- ordered In0.5Ga0.5Se in P-3m1, -2.4% isotropic strain within the (0001) plane: PBE+D3(BJ) lowest zone-center optical phonon frequency (negative if imaginary) 15.95 cm-1
- CaI8Pb3, two-dimensional crystal, +1.5% in-plane biaxial strain: PBE+D3(BJ) E_vac − E_VBM 6.5 eV
- 4H diamond (carbon) in P6_3/mmc: MACE-MPA-0 (machine-learned potential) C44 356.7 GPa, Poisson's ratio νH in the Hill approximation 0.107, calculated Vickers hardness (empirical relation) 63.06 GPa, polycrystalline longitudinal elastic wave velocity vl 16.56 km s⁻¹, vt (polycrystal) 10.99 km s⁻¹, Debye temperature from elastic constants 1996 K [observed: C (diamond, Fd-3m): Poisson's ratio = 0.07 (298 K), Vickers hardness = 7000 kgf/mm², or 68.65 GPa, longitudinal speed of sound = 18200 m/s (natural diamond), transverse speed of sound = 12.8 km/s, Debye temperature = 1860 K]
- AlCu3In2O6 in C2/m: SevenNet-0 (machine-learned potential) mean atomic volume 13 A^3/atom
- ordered AlP0.5As0.25Sb0.25 in Cm: DFT (PBE) (remark: doubtful) electron effective mass m* 0.34 m0
- AuGaS3 in Cc: PET-MAD-S 1.6 (machine-learned potential) mean atomic volume 21 A^3/atom
- ordered ZnS0.5Se0.5 in P-4m2, -0.5% axial strain in the [100] direction: SevenNet-l3i5 (machine-learned potential) mean atomic volume 22 A^3/atom
- As2ScV in R-3m, biaxially strained by +1.6% in the (0001) plane, cell otherwise fixed: DFT (PBE) total magnetic moment per atom 0.4 Bohr magnetons per atom
- CoAgTe4 in P2/m, +0.75% biaxial strain in the (001) plane: rev-vdW-DF2 d_max from Co to its first coordination shell 2.595 Å, (001) out-of-plane strain -0.526 %
- sodium antimony hexafluoride (NaSbF6) in Fm-3m: DFT (PBE) mean atomic volume 19 A^3/atom [observed: volume = 17.13 Å³/atom (diffraction)]
- zinc blende beryllium monosulfide: SCAN (remark: without LO-TO splitting) highest Γ-point phonon frequency 551 cm-1
- ordered Al0.5Ga0.5As in P3m1: GW (G0W0 from PBE) computed smallest direct gap 1.519 eV
- MgO3Zn2 in I-4m2, -2.4% isotropic strain within the (001) plane: rigid-ion Morse (force field) strain-induced change in total energy 3.591 meV/atom, mean in-plane normal stress in the tension-positive convention -2.148 GPa
- ordered Sn0.5Ge0.5Sb2S4 in P1: DFT (PBE) formation energy -0.2 eV per atom
- copper monofluoride (CuF) in P6_3/mmc: WC average vF 1.522 10⁵ m/s
- Ba2GeTe3 in P-3m1: HSE06@PBE computed smallest direct gap 1.104 eV